orthorhombic Hf₂PbSrO₆ (space group No. 44), (100) in-plane biaxial strain of +1.5%, no out-of-plane cell relaxation | PBEsol | strong-absorption onset (α = 10 μm⁻¹): 3.912 eV | optical reflectance for 589 nm light: 17.97 % | RI at 589 nm: 2.471 | extinction coefficient at 589 nm: 0.000 | RI at 193 nm: 2.044 | extinction coefficient at 193 nm: 1.905
tetragonal Al₄NiCoRu₂ (space group No. 123), P4/mmm-ordered, unlike-pair fraction 100% | r2SCAN | a-axis lattice constant: 4.123 Å | c: 5.827 Å | density ρ: 7.170 g/cc | mean NN distance: 2.515 Å
tetragonal iron trigallide (space group No. 136), +4.5% shear deformation between [100] and [001] | GLLB-SC | theoretical band gap: 0.71 eV
monoclinic Zn₃SeTe₂ (space group No. 9) | vdW-DF3-opt2 | theoretical band gap: 0.99 eV
GeSiO4 (space group Fdd2), +3% uniaxial strain along [001], other dimensions held | SevenNet-l3i5+D3(BJ) (machine-learned potential) | elastic strain energy: 5.657 meV per atom | uniaxial stress σ (positive in tension): 4.002 GPa
orthorhombic SnFeAg₂S₄ (space group No. 42), (001) in-plane biaxial strain of +1% | r2SCAN | maximum atom-resolved spin moment: 3.300 μB
hexagonal In₄SiC₄ (space group No. 186) | SevenNet-l3i5 (machine-learned potential) | lowest zone-center optical phonon frequency (negative if imaginary): 32.97 cm^-1
rhombohedral Co₃NbSi₄ (space group No. 146) | r2SCAN | average volume per atom: 12.2 A^3/atom
monoclinic InAu₅ (space group No. 10) | PBEsol | density of states within about 0.2 eV of the Fermi energy: 0.309 states/eV per atom
tetragonal Zn₃AuY₂ (space group No. 99) | PBEsol | bulk elastic modulus: 77 GPa
tetragonal Au₂PtSc₃ (space group No. 123), with the lattice vectors of Sc₃PtNi₂ | MACE-MPA-0 (machine-learned potential) | bulk elastic modulus: 226 GPa
rhombohedral BiYRbH (space group No. 160), with the lattice vectors of RbInBiH | r2SCAN (remark: doubtful) | CBM effective mass: 1.71 m_0
Ag2PdO2 (space group Immm) | PBEsol | average volume per atom: 12.9 A^3/atom; vs experiment: volume 13.56 Å³/atom (diffraction)
orthorhombic Ni₄PdPtRu₂ (space group No. 25), (010) in-plane biaxial strain of -2% | PBEsol | average volume per atom: 12.1 A^3/atom
trigonal Zn₂LaSrSi₂ (space group No. 164), (0001) in-plane biaxial strain of +0.75% | BLYP | average volume per atom: 24.8 A^3/atom
MgAuP (space group P63/mmc), at 8 GPa | r2SCAN | average volume per atom: 16.7 A^3/atom